Within N12, hafnium tin oxide (HfSn2O6) (P-31m) (+2.4% axial strain in the [0001] direction) (remark: without LO-TO splitting) is found to have a highest Γ-point phonon frequency of 708 cm^-1.

Within HSE06, BaSrRhNiO6 (F-43m) is found to have a K0 of 143 GPa.

calcium lead telluride (CaPbTe2) (R-3m) was studied in r2SCAN (remark: without LO-TO splitting), where its highest Γ-point phonon frequency equals 174 cm^-1.

Within LDA, ordered Sc0.75In0.25N (I4/mmm) is found to have a calculated bandgap energy of 0.49 eV.

intermetallic CuAl (Pm-3m) (under biaxial strain of +2.4% in the (001) plane) was studied in HSE06 (remark: doubtful), where its strain energy equals 0.309 meV/atom.

Within optB88-vdW, In2GaPAs2 (Imm2) is found to have an atomic volume of 26.8 Å3/atom.

InSbTeSSe (Pm) was studied in PET-OMat-S+D3(BJ) (machine-learned potential) (remark: doubtful: the cell and its end members may not have kept one structure), where its enthalpy of mixing ΔH_mix from the P21/m end members InSbS2Se and InSbTe2Se equals 59.73 meV/atom.

Within PET-OMat-S (machine-learned potential), Co4Al3GaGe4 (I4mm) is found to have an atomic volume of 14.4 Å3/atom.

PoGa2Te4 (I4/m) was studied in r2SCAN, where its total (electronic + ionic) dielectric constant equals 17.9.

Within PBEsol+D3(BJ), AlBAs2 (P-4m2) (under biaxial strain of +1.5% in the (001) plane) is found to have an atomic volume of 17.9 Å3/atom.

Within r²SCAN+rVV10, intermetallic Ca3YLu2Rh6 (Cmmm) is found to have an atomic volume of 19.1 Å3/atom.

cadmium barium phosphide (Cd2BaP2) (I4/mmm) was studied in LDA, where its calculated bandgap energy equals 0.00 eV. Experiment gives Cd2BaP2 (P-3m1) a band gap of 1.51 eV (extrapolated with Varshni's formula, for 0 K, by photoluminescence).

Within PBEsol+DMFT, intermetallic CoAlRuCu (I4/mmm) is found to have a maximum long-time d-shell magnetic moment in the paramagnetic phase of 0.711 μ_B, a largest equal-time local magnetic moment of any d shell of 1.586 μ_B and a quasiparticle mass enhancement of 1.774.

intermetallic VPd7 (I4/mmm) (uniaxial strain ∥ [110]: +2%, transverse dimensions constant) was studied in GFN1-xTB (tight binding) (remark: without LO-TO splitting), where its highest Γ-point phonon frequency equals 196 cm^-1.

Within HSE06, ordered ZnS0.6Se0.4 (R-3m) is found to have a calculated bandgap energy of 0.00 eV.

CaAu2AgZn2 (P-3m1) (-2% biaxial strain in the (0001) plane) was studied in r2SCAN, where its lowest optical phonon frequency at Γ (imaginary shown as negative) equals 60.76 cm^-1.

lead bismuth sulfide (Pb3Bi2S6) (R-3m) was studied in r²SCAN+rVV10, where its reciprocal of the direction-averaged inverse hole effective mass equals 2.807 m₀.

TiSiC2 (P3m1) (-1% axial strain in the [0001] direction) was studied in PBEsol, where its strain energy equals 0.437 meV/atom and its uniaxial normal stress (compression negative) equals -1.045 GPa.

Within MACE-MPA-0 (machine-learned potential), magnesium scandium aluminum oxide (MgScAlO4) (Imma) is found to have an atomic volume of 11.0 Å3/atom.

Within HISS, Ti4IrRh (P4/mmm) is found to have a calculated bandgap energy of 0.00 eV.

barium cobalt nickel antimonide (BaCoNiSb2) (I-4m2) was studied in r2SCAN, where its average DOS within approximately ±0.2 eV of the Fermi level equals 0.562 states/eV per atom, its spin polarization ratio near the Fermi energy equals -8.69 % and its maximum site-projected spin moment equals 1.596 μ_B.

TiAs (P-6m2) was studied in LDA, where its magnetization M equals 0.32 Bohr magnetons per atom.

In4LaCd (P4/mmm) was studied in r2SCAN, where its calculated density equals 7.372 g/cc, its mean distance to the closest neighbouring atom equals 3.117 Å, its lattice parameter a equals 3.961 Å, its unit cell dimension c equals 10.20 Å and its average nearest-neighbor distance at the 13-coordinate In site equals 3.441 Å.

TaAlSeCl4 (C2) was studied in r²SCAN+SOC, where its reciprocal of the direction-averaged inverse hole effective mass equals 0.489 m₀.

BiAgSeS (P3m1) was studied in r²SCAN+SOC, where its atomic volume equals 26.2 Å3/atom.

scandium indium yttrium nitride (ScIn2YN4) (R3m) was studied in PBEsol, where its atomic volume equals 12.6 Å3/atom.

Within PBEsol+D3(BJ), MgCdSTe (P3m1) (+0.5% axial strain in the [0001] direction) is found to have a lowest optical phonon frequency at Γ (imaginary shown as negative) of 34.47 cm^-1.

TiAsTe (C2/m) was studied in PBEsol (remark: doubtful: it relaxed to a cell whose proportions differ from the given one's by over 8%), where its atomic volume equals 19.5 Å3/atom. Experiment gives TiAsTe (Immm) a volume of 20.00 Å³/atom (153 K, diffraction).

Within HSE06, francium gold copper selenide (FrAu2CuSe2) (C2/m) (+2% axial strain in the [010] direction) is found to have a calculated lowest direct band-gap energy E_dir of 2.412 eV.

Ta3P5 (Cmcm) was studied in PBEsol, where its average DOS within approximately ±0.4 eV of the Fermi level equals 0.427 states/eV per atom, its GH equals 51.26 GPa, its Hill Young's modulus EH equals 132.9 GPa, its Poisson's ratio (Voigt–Reuss–Hill average) equals 0.296, its longitudinal wave velocity of the polycrystalline aggregate equals 4.574 km s⁻¹ and its polycrystalline transverse sound velocity equals 2.462 km s⁻¹.

ordered ZnSe0.8Te0.2 (I-4m2) (under biaxial strain of -2% in the (100) plane) was studied in PBEsol, where its atomic volume equals 22.8 Å3/atom.

niobium titanium silicide (NbTiSi) (I4/mmm) was studied in HSE06, where its calculated bandgap energy equals 0.00 eV.